Formula; Space group; Case; experiment; Functional; Remark; Result
ordered Mg₀.₆Hg₀.₄O; R-3m; -; -; DFT (r2SCAN); -; "density 8.149 g/cm³; mean distance to the nearest neighbour 2.183 Å; lattice constant a 3.120 Å; lattice constant c 40.18 Å; mean distance from the Hg site to its 6 nearest neighbours 2.438 Å"
TaRu₂Ag; I-4m2; -; -; DFT-PBEsol; doubtful; phonon-limited resistivity at 300 K 101.9 μΩ cm
CdGeO₃; R-3c; -; -; DFT-PBEsol; -; energy of formation -1.46 eV/atom
ordered Hf₀.₅Zr₀.₅O₂; Cmmm; (100) in-plane biaxial strain of +1%; -; PET-MAD-S 1.6 (machine-learned potential); -; "energy relative to the unstrained cell 4.269 meV/atom; mean in-plane stress, positive in tension 5.316 GPa"
ordered Cs₀.₅K₀.₅AgO₂; C2; (001) in-plane biaxial strain of -2%; -; DFT (r2SCAN); -; "longest distance from Ag to its first shell of neighbours 2.016 Å; strain normal to the (001) plane 0.640 %"
ZnSe; P3m1; at the lattice parameters of ZnS; unstrained ZnSe (zincblende, F-43m): band gap = 2.7 eV (298 K); rev-vdW-DF2; -; calculated band gap 1.80 eV
LuGaO₃; R32; -; -; PET-MAD-S 1.6 (machine-learned potential); -; "elastic constant C44 74.89 GPa; Poisson's ratio (Hill average) 0.314; longitudinal speed of sound in a polycrystal 5.869 km/s; transverse speed of sound in a polycrystal 3.058 km/s; elastic Debye temperature 450.5 K"
rocksalt MgSe; Fm-3m; +3.6% axial strain in the [001] direction; "unstrained MgSe (rock salt, Fm-3m): refractive index = 2.44 (at 589 nm); unstrained MgSe (rock-salt, Fm-3m): electronic permittivity = 5.95"; r²SCAN+D3(BJ); -; "lowest optical phonon at the zone centre (negative if imaginary) 116.0 cm⁻¹; mean electronic relative permittivity 5.752; long-wavelength refractive index (mean over directions) 2.398; birefringence (extraordinary less ordinary index) 0.023"
ordered Cs₁.₅Rb₀.₅Te; P-4m2; (001) in-plane biaxial strain of +0.75%; -; DFT (LDA); -; volume 52.6 Å³/atom
La₂FeAlO₆; I4/m; (001) in-plane biaxial strain of -1.5%; -; optB86b-vdW+SOC; not the ground state; net moment 0.28 μB/atom
ordered Sc₀.₂Ga₀.₄Al₀.₄N; R3m; (0001) in-plane biaxial strain of +0.5%; -; PET-OMat-S (machine-learned potential); -; volume 12.0 Å³/atom
LaNi; P21/m; -; -; DFT (r2SCAN); -; volume 22.8 Å³/atom
Ca4AsSbO; I4mm; -; -; r²SCAN+D3(BJ); -; "lowest optical phonon at the zone centre (negative if imaginary) 92.66 cm⁻¹; mean electronic relative permittivity 7.254; long-wavelength refractive index (mean over directions) 2.693"
Ba₂LaTaO₆; R-3; under biaxial strain of +2.4% in the (10-10) plane, other dimensions fixed; -; hybrid DFT (HSE06); -; "calculated smallest direct gap 5.052 eV; energy relative to the unstrained cell 15.28 meV/atom; mean in-plane stress, positive in tension 6.156 GPa"
Mn₃FeNi₂; P4/mmm; -; -; PBEsol+SOC; doubtful: the cells may be in different spin or electronic states, so their differences needn't come from the stated change; "density of states within about 0.2 eV of the Fermi level 0.894 states/eV per atom; largest spin moment on one atom 3.495 μB; largest orbital moment on one atom, in size 0.049 μB"
KCaAs; P4/nmm; -; -; SevenNet-l3i5 (machine-learned potential); -; "elastic constant C44 6.69 GPa; Poisson's ratio (Hill average) 0.293; longitudinal speed of sound in a polycrystal 3.612 km/s; transverse speed of sound in a polycrystal 1.955 km/s; elastic Debye temperature 200.8 K"
WMoIrRu; Pmmm; -; -; HISS; -; "density of states within about 0.2 eV of the Fermi level 0.524 states/eV per atom; mean Fermi velocity 7.875 10⁵ m/s"
TiNb₃V₂Bi₂; I4mm; -; -; DFT-PBEsol; -; "density of states within about 0.4 eV of the Fermi level 0.812 states/eV per atom; shear modulus (Hill average) 42.99 GPa; Young's modulus (Hill average) 117.3 GPa; highest zone-centre vibration of the computed cell 253.5 cm⁻¹; energy of mixing from Ti2VBi and Nb2VBi in the P4/mmm structure -2.306 meV/atom; Poisson's ratio (Hill average) 0.365"
Mg2CdZn2O5; R-3m; -0.75% uniaxial strain along [1-100]; -; PET-MAD-S 1.6 (machine-learned potential); -; "energy relative to the unstrained cell 0.376 meV/atom; uniaxial stress, positive in tension -1.624 GPa"
YPt; P6₃/mmc; -; -; DFT-PBEsol; -; lowest optical phonon at the zone centre (negative if imaginary) 105.0 cm⁻¹
Al3N2P; I-4m2; -; -; N12; -; elastic Debye temperature 694.6 K
Zr₃ZnAl₂; P4/mmm; -; -; DFT-PBEsol; -; resistivity times mean free path, ρλ (along c) 20.54 10⁻¹⁶ Ω m²
ScAg5; P-62m; -; -; DFT (r2SCAN); -; volume 17.8 Å³/atom
KBO₂; I-42d; -; KBO2 (R-3c): formation enthalpy = -994.96 kJ/mol (298 K); DFT (r2SCAN); -; energy of formation -2.25 eV/atom
antiperovskite La3InO; Pm-3m; -; -; MACE-MPA-0 (machine-learned potential); without LO-TO splitting; top optical phonon 243 cm-1
Sr₂IrBiO₆; P-1; at the lattice parameters of Ba₂IrBiO₆; -; DFT-PBEsol; without LO-TO splitting; top optical phonon 606 cm-1
AuIn3As2Te2; P-4m2; -; -; hybrid DFT (HSE06); -; calculated band gap 0.00 eV
Ba₂NiCd; R3m; -; -; DFT (r2SCAN); -; "density 4.693 g/cm³; mean distance to the nearest neighbour 3.045 Å; lattice constant a 4.618 Å; lattice constant c 25.62 Å; mean distance from the Cd site to its 3 nearest neighbours 2.666 Å"
La₃Tl₂Zn; P-3m1; -; -; DFT (LDA); doubtful: it includes the strain energy of another functional's geometry; energy of mixing from LaTl and LaZn in the Pm-3m structure 28.25 meV/atom
Ba₃OS₂; P-3m1; -; -; SevenNet-0 (machine-learned potential); -; bulk modulus 50 GPa
B2 CoFe; Pm-3m; (110) in-plane biaxial strain of +1.2%; unstrained Fe0.5Co0.5 (Pm-3m): saturation moment per atom = 2.42 μB (magnetization); rev-vdW-DF2; -; net moment 2.24 μB/atom
HfRuNiAl; F-43m; -; -; RPA@r²SCAN; doubtful: it includes the strain energy of another functional's geometry; energy of formation -0.63 eV/atom